Computed values

r²SCAN run on tetragonal ScFeCoP2 (No. 119) finished: scandium 3d density of states at the Fermi energy per eV per scandium atom = 0.54, iron 3d density of states at the Fermi energy per eV per iron atom = 0.81, cobalt 3d density of states at the Fermi energy per eV per cobalt atom = 0.47, phosphorus 3p density of states at the Fermi energy per eV per phosphorus atom = 0.12
r2SCAN+U run on monoclinic InTiVF6 (No. 15) finished: shear modulus of elasticity = 9.9 GPa, E = 27.2 GPa, Poisson's ratio (μ) = 0.37, D_calc = 3.56 g/cm³, bulk modulus (K) = 32.3 GPa, AU = 0.73
r²SCAN run on Ruddlesden–Popper gadolinium titanium oxysulfide finished: ΔHf = -3.17 eV per atom
r²SCAN run on tetragonal Co4Pt (No. 87) finished: average Bader volume per Co atom = 10.5 Å3, average Bader volume per Pt atom = 17.3 Å3
r2SCAN+U run on monoclinic K2MnIn2O6 (No. 12) finished: Mn quadrupolar coupling constant CQ (absolute value) = 6.99 MHz, highest nuclear quadrupole resonance frequency of manganese = 1.88 MHz, principal EFG component Vzz at the In site = 8.51 ×10²¹ V/m², asymmetry parameter of the electric field gradient at In = 0.03, In quadrupolar coupling constant CQ (absolute value) = 159 MHz, highest nuclear quadrupole resonance frequency of indium = 26.5 MHz
r²SCAN run on tetragonal Pd2AgZn (No. 123) finished: Pd–Zn nearest-neighbor distance = 2.59 Å, Pd–Ag nearest-neighbor distance = 2.83 Å
r²SCAN run on ThCoGa4 (Cmcm) finished: bandgap calculated with spin–orbit coupling (SOC) = 0.00 eV; vs experiment: band gap = 0 eV (metallic, no gap)
HSE run on rhombohedral KNaPa2O6 (No. 146) finished: theoretical E_gap = 5.05 eV